Simulation summary

[r²SCAN] BeCSSi, nanosheet, two layers, turned 180°, S over C: theoretical VBM–CBM gap = 0.00 eV
[LDA (VWN)] CoGeNiSi in Pmm2: theoretical VBM–CBM gap = 0.00 eV
[LDA] α-SnS in Pnma: theoretical VBM–CBM gap = 0.73 eV; vs experimental value: band gap = 1.15 eV (orthorhombic layered, 80 K, optical absorption)
[HSE] CdHg4S2Te4Zn in P3m1, 1 + 1 superlattice: theoretical VBM–CBM gap = 0.00 eV
[GGA-PBE] PtSSe, nanosheet: theoretical VBM–CBM gap = 1.53 eV
[HSE06@PBE] AlAsGaInP2 in Pmm2, 2 + 2 superlattice: theoretical VBM–CBM gap = 1.84 eV
[r2SCAN+D3(BJ)] TaNbMo2S8 (tantalum niobium molybdenum sulfide) in Pm, 1 + 1 superlattice: theoretical VBM–CBM gap = 0.00 eV
[revPBE+D3(BJ)] BiSbSe2Te, sheet: theoretical VBM–CBM gap = 0.99 eV
[HSE] ILuPTl, nanosheet, two layers, parallel, Tl over Lu (remark: doubtful: the run may have ended in a false, metastable or unconverged electronic or spin state): theoretical VBM–CBM gap = 2.17 eV
[r²SCAN] YbTlSSe in R3m: theoretical VBM–CBM gap = 0.00 eV
[LDA] Co2GeRu2SiZn2 in P-4m2, 1 + 1 superlattice: theoretical VBM–CBM gap = 0.00 eV
[HSEsol] InGaSe2 (indium gallium selenide), nanosheet, two layers, turned 180°, Se over Se: theoretical VBM–CBM gap = 1.97 eV
[r2SCAN+D3(BJ)] LaAg2 intermetallic in P6/mmm: theoretical VBM–CBM gap = 0.00 eV
[GGA-PBEsol] cubic perovskite AlLaO3: theoretical VBM–CBM gap = 3.38 eV; vs experimental value: AlLaO3 (R-3c): band gap = 5.6 eV (single crystal, optical measurement)
[PBE+D3(BJ)] YInCl2 (yttrium indium chloride), nanosheet, two layers, parallel, Cl over Cl: theoretical VBM–CBM gap = 0.00 eV
[GGA-PBEsol] MnNiAs (manganese nickel arsenide) in Pmm2: theoretical VBM–CBM gap = 0.00 eV
[PBE+D3(BJ)] MoSe2 (molybdenum selenide), nanosheet: theoretical VBM–CBM gap = 1.56 eV
[r²SCAN] CHfMo2N3Ti in P3m1, 2 + 2 superlattice: theoretical VBM–CBM gap = 0.00 eV
[PBEsol0] CuAu-ordered AsGa2P, 1 + 1 superlattice: theoretical VBM–CBM gap = 2.12 eV; vs experimental value: GaP0.5As0.5 (alloy, F-43m): band gap = 2.05 eV
[LAK] GaSe, sheet, two layers, turned 180°, Se over Ga: theoretical VBM–CBM gap = 2.24 eV
[HSE06@PBE] ZrBr4 (zirconium bromide) in P2/c: theoretical VBM–CBM gap = 4.13 eV
[PBE+D3(BJ)] VSnSe4 in P-3m1: theoretical VBM–CBM gap = 0.00 eV
[r2SCAN+rVV10] AlGaSb2 in P3m1, 3 + 3 superlattice: theoretical VBM–CBM gap = 0.56 eV
[HSEsol] HfZrTi2O8 (hafnium zirconium titanium oxide) in C222: theoretical VBM–CBM gap = 3.72 eV